W-Mo-Rh-Al compound WMoRhAl5 in P4/mmm, no. 123
functional: r2SCAN
elastic stiffness coefficient c33: 259.1 GPa
elastic stiffness coefficient c44: 100.6 GPa
ν (Hill average): 0.314
longitudinal sound velocity vl (polycrystalline): 6.077 km s⁻¹
transverse elastic wave velocity in the polycrystal: 3.162 km s⁻¹
elastic-constant Debye temperature TD: 429.1 K

silver in Fm-3m, no. 225, under +3% shear between [001] and [110]
functional: SCC-DFTB (tight binding)
DOS within ~0.2 eV of EF: 0.335 states/eV per atom
average vF: 11.68 10⁵ m/s
strain-induced change in total energy: 0.023 meV per atom
tangential stress: 0.351 GPa

Ta2MoB6 (tantalum molybdenum boride) in R-3m, no. 166
functional: PBE
formation energy per atom: -0.52 eV atom⁻¹

Au-Pd-In compound AuPd2In in P-3m1, no. 164
functional: LDA+SOC
remark: doubtful
DOS within ~0.2 eV of EF: 0.447 states/eV per atom
average vF: 6.296 10⁵ m/s

CdHgS2 (cadmium mercury sulfide) in P-4m2, no. 115
functional: Stillinger-Weber (force field)
mixing enthalpy with respect to F-43m HgS and F-43m CdS: 0.052 meV per atom

rhombohedral aluminum carbide in R-3m, no. 166, -1.6% (0001) biaxial strain
functional: PBEsol
minimum optical phonon frequency ω_min at the Γ point (imaginary modes negative): 165.4 cm-1
average lattice thermal conductivity at room temperature: 31.54 W m⁻¹ K⁻¹
in-plane (⊥ c) lattice thermal conductivity at room temperature: 34.10 W m⁻¹ K⁻¹
lattice thermal conductivity κL along c at room temperature: 26.43 W m⁻¹ K⁻¹
isotropic average of the lattice thermal conductivity tensor at room temperature in the absence of isotopic disorder: 31.62 W m⁻¹ K⁻¹

TiAlRu2 in P4/mmm
functional: PBEsol
room-temperature resistivity: 15.0 uOhm cm

B1 lead(II) sulfide, at 3 gigapascals
functional: PBEsol
remark: without LO-TO splitting
maximum zone-center phonon frequency (no LO-TO splitting): 101 cm-1
lab value: PbS (Fm-3m) at ambient pressure: highest zone-centre phonon 65.04 cm⁻¹ (300 K, zone-centre TO phonon)

zinc telluride in F-43m, no. 216
functional: PBEsol
effective mass of electrons: 0.08 mₑ
lab value: electron mass 0.12 m_e (weighted average over directions)

L12 NbIr3
functional: PBEsol
ν (Hill average): 0.232
longitudinal sound velocity vl (polycrystalline): 5.862 km s⁻¹
transverse elastic wave velocity in the polycrystal: 3.462 km s⁻¹
elastic-constant Debye temperature TD: 466.9 K

CaC2-type lanthanum dicarbide
functional: PBEsol
elastic stiffness coefficient c13: 24.91 GPa
elastic stiffness coefficient c33: 378.1 GPa
elastic stiffness coefficient c44: 10.70 GPa
ν (Hill average): 0.342

InAlNSb in R3m, no. 160
functional: r2SCAN
minimum optical phonon frequency ω_min at the Γ point (imaginary modes negative): 69.48 cm-1

Zr2P2S in P-3m1
functional: PBE
DOS within ~0.2 eV of EF: 0.297 states/eV per atom

β-tin
functional: PET-OMAD-S (machine-learned potential)
volume: 26.8 Å3/atom
lab value: volume 27.05 Å³/atom (diffraction)

Ta in Im-3m, at 12 GPa
functional: PBEsol
length of lattice vector a: 3.225 Å
ρ_calc: 17.91 g/cm3
average nearest-neighbor distance: 2.793 Å
shortest center-to-vertex distance in the Ta coordination polyhedron: 2.793 Å
longest Ta–neighbour distance in the first coordination sphere: 2.793 Å
relative change in volume ΔV/V0: -5.184 %
lab value: Ta (bcc, Im-3m) at ambient pressure: a = 3.303 Å (bulk); Ta (cubic, Im-3m) at ambient pressure: density 16.4 g/cm³

SnSiO4 in I41/amd
functional: RPBE
directional harmonic mean hole mass ⟨1/mh*⟩⁻¹: 2.328 mₑ

fcc iridium
functional: LDA
DOS within ~0.4 eV of EF: 0.916 states/eV per atom
arithmetic mean of the Voigt and Reuss shear moduli: 251.3 GPa
VRH-averaged elastic modulus E: 625.1 GPa
elastic stiffness coefficient c11: 674.1 GPa
elastic stiffness coefficient c12: 273.2 GPa
elastic stiffness coefficient c44: 292.2 GPa
lab value: shear modulus 208.88 GPa (A1 (fcc)), Young's modulus 524 GPa (bulk value), C11 600 GPa (fcc, single crystal, 298 K), C12 242 GPa (fcc, 298 K), C44 256 GPa (single crystal, 300 K)

VZrC2 (vanadium zirconium carbide) in P-6m2, no. 187
functional: r2SCAN
room-temperature resistivity: 34.6 uOhm cm

B3 beryllium sulfide
functional: HSE06@PBE
calculated energy gap: 4.07 eV
lab value: band gap 5.5 eV

Ni3SnIn2 in P-6m2
functional: PBEsol
formation energy per atom: -0.26 eV atom⁻¹

MgO in Fm-3m
functional: GW (G0W0@PBE)
calculated energy gap: 7.30 eV
lab value: band gap 7.8 eV (rock-salt, approximate)

rock-salt scandium monosulfide in Fm-3m, no. 225
functional: PET-OMAD-S (machine-learned potential)
compression modulus: 105 GPa

WMoC (tungsten molybdenum carbide) in I-4m2, no. 119
functional: PBEsol
compression modulus: 318 GPa

BN in F-43m, +2% biaxial strain in the (111) plane
functional: PBEsol
compression modulus: 336 GPa
lab value: unstrained BN (zinc blende, F-43m): bulk modulus 395 GPa (single crystal, 295 K, x-ray diffraction in diamond anvil cell)

Nb-Ru-Ti compound NbRu2Ti in Fm-3m, no. 225
functional: LDA
volume: 14.5 Å3/atom

InAl2N3 (indium aluminum nitride) in I-4m2, no. 119, -3% (001) biaxial strain
functional: PBEsol
volume: 11.7 Å3/atom

BiGaN2 (bismuth gallium nitride) in P-4m2, no. 115
functional: PET-MAD-S 1.6 (machine-learned potential)
volume: 15.6 Å3/atom

mercury sulfide in P3_121, no. 152
functional: PET-OMAD-S (machine-learned potential)
energy difference ΔE with respect to the zincblende phase: 110.9 meV per atom

HfWSi (hafnium tungsten silicide) in P3m1, no. 156
functional: r2SCAN
compression modulus: 161 GPa

WTiC2 (tungsten titanium carbide) in P-4m2, no. 115
functional: r2SCAN
DOS within ~0.2 eV of EF: 0.401 states/eV per atom
average vF: 5.160 10⁵ m/s
ħω_p (directional average): 4.878 eV
in-plane Drude plasma frequency: 5.292 eV
Drude plasma frequency for light polarized along c: 3.920 eV
⟨ρλ⟩ (orientational average): 11.64 10⁻¹⁶ Ω m²

Pd-Ag compound PdAg in P4/mmm, no. 123, in the PdZn lattice
functional: PBEsol
average nearest-neighbor distance: 2.625 Å
mean bond length between the Ag site and its 12 nearest neighbours: 2.705 Å

AlB2N2P in I-4m2, no. 119
functional: AM05
directional harmonic mean hole mass ⟨1/mh*⟩⁻¹: 0.367 mₑ